| formula | symmetry | system | experiment | theory | remark | result |
|---|---|---|---|---|---|---|
| tetragonal platinum germanide (Pt2Ge) | I4/mmm | - | - | r2SCAN | - | shear modulus 57 GPa; Young's modulus 155 GPa |
| Lu2YN3 | Immm | - | - | r2SCAN | - | bulk modulus 180 GPa |
| monoclinic CuSc5Hf2Ta8O32 | C2 | - | - | HSE06 | - | calculated band gap with spin-orbit coupling 2.76 eV; density 7.69 g/cm³; energy above competing phases 19 meV/atom |
| orthorhombic In16SnSe7S16 | Cmm2 | - | - | HSEsol | - | formation energy -0.59 eV/atom |
| orthorhombic silver titanium sulfide (Ag2TiS3) | Cmce | - | - | r²SCAN+rVV10 | - | volume 18.6 Å³/atom |
| monoclinic magnesium chromium vanadium oxide (Mg32CrV7O40) | P2/m | - | - | r²SCANh | - | volume 9.4 Å³/atom |
| trigonal Ni2TiRe2TeO14 | P3 | - | - | r²SCAN+U+rVV10 | - | bulk modulus 62 GPa |
| LiSn2Te3 | P4/mmm | - | - | r²SCAN+rVV10 | - | shear modulus 18 GPa; Young's modulus 47 GPa |
| tetragonal PaNTe | P4/nmm | - | - | r2SCAN | - | formation energy -1.78 eV/atom |
| monoclinic GeTa2O6 | C2/c | - | - | PBEsol | - | density 7.70 g/cm³; energy above competing phases 11 meV/atom |
| hexagonal lithium yttrium germanide (LiYGe) | P-62m | - | - | r2SCAN | - | magnetic moment 0.00 μB/atom |
| FeSi6P4 | P1 | - | - | r2SCAN | - | shear modulus 84 GPa; Young's modulus 199 GPa |
| cubic Ta-Co-Pt-Ga compound Ta8CoPt7Ga8 | F-43m | - | - | r2SCAN | - | volume 17.8 Å³/atom |
| orthorhombic manganese molybdenum sulfide (MnMo17S36) | Amm2 | - | - | HSE06+D3 | - | density 5.26 g/cm³; energy above competing phases 54 meV/atom |
| Cs2CaBeCl6 | Fm-3m | - | - | r2SCAN | - | magnetic moment 0.00 μB/atom |
| Fe4Co3Si | R-3m | (21-31) surface | - | r2SCAN | - | surface energy 2.73 J/m2 |
| triclinic GdAg24InAl6F48 | P-1 | - | - | r²SCANh | - | volume 13.5 Å³/atom |
| tetragonal calcium zinc nitride (Ca2ZnN2) | I4/mmm | - | smallest direct gap = 1.9 eV (crystalline Ca2ZnN2, powder) | HSEsol | - | calculated least direct gap 1.98 eV; density 3.69 g/cm³; energy above competing phases -85 meV/atom |
| triclinic GeAs2O7 | P1 | - | - | r²SCAN+rVV10 | - | bulk modulus 77 GPa |
| Be3Hg2Si5As10 | I-4 | (121) surface | - | r²SCAN+rVV10 | may be polar | surface energy 1.01 J/m2 |
| InGa3As4 | P-43m | (310) surface | - | r2SCAN | - | surface energy 0.80 J/m2 |
| NaTl3Cr2V2Cl12 | P1 | (1-10) surface | - | r2SCAN | may be polar | surface energy 0.12 J/m2 |
| tetragonal Ta-W compound TaW4(110) | I4/mmm | - | - | r2SCAN | - | surface energy 3.42 J/m2 |
| tetragonal cadmium selenide (CdSe2) | P-42_1m | - | - | G0W0 with spin-orbit coupling | - | calculated band gap 1.92 eV |
| tetragonal BeSn2Si2O7 | P-42_1m | - | - | r2SCAN | - | electronic permittivity by r2SCAN 3.99 |
| Ni2Zn3Sn2 | P63/mmc | (10-10) surface, no spin | - | r2SCAN | - | surface energy 0.96 J/m2 |
| CdAl2F8 | P42/n | - | - | r²SCAN+rVV10 | - | formation energy -3.43 eV/atom |
| tetragonal barium bismuth selenide (Ba4Bi2Se) | I-42d | - | - | DD-r²SCANH with spin-orbit coupling | - | excess of the least direct gap over the band gap by DD-r2SCANH 0.00 eV |
| phenakite-type Li2MoO4 | - | - | - | r2SCAN | - | shear modulus 18 GPa; Young's modulus 48 GPa |
| orthorhombic Sr4SiTeSe | I2_12_12_1 | - | - | r²SCAN+rVV10 | - | volume 32.1 Å³/atom |
| bixbyite In2O3 | - | - | - | r²SCAN for the defects, against the other code's G0W0 band edges | - | p-type doping limit above G0W0's valence-band top 1.31 eV; n-type doping limit below G0W0's conduction-band bottom -2.29 eV |
| V2O5 | P4/nmm | - | V2O5 (Pmmn): smallest direct gap = 2.3 eV (powder, diffuse reflectance) | r²SCAN+U | - | calculated least direct gap 1.30 eV |